Computed values

compound	symmetry	system	theory	result	lab value
MoW2Ta (010)	Imm2	9.0 Å film	optB86b-vdW	vacuum work function 4.87 eV	-
Cd3ZnMg2Se4Te2	Cm	-	PBEsol	hole effective mass mh* harmonically averaged over directions 0.282 m₀; ΔH_mix relative to MgZn2Se2Te (Cmc21) and MgCd2Se2Te (Cmc21) -0.823 meV/atom	-
Pd3Co4	P3m1	cadmium-for-palladium substitution (site 1 of 6), 16.7% Cd	r2SCAN	density of electronic states g(E) within roughly 0.4 eV on either side of the Fermi level 0.826 states/eV per atom; spin polarisation of the electronic states near the Fermi level -66.42 %; net spin magnetic moment per cell 17.17 μB; highest spin moment of any atom 2.185 μB	-
vacancy-ordered double perovskite SnRb2Cl6	-	-	HSE06	computed energy band gap 4.11 eV	optical gap = 4.42 eV (powder, diffuse reflectance)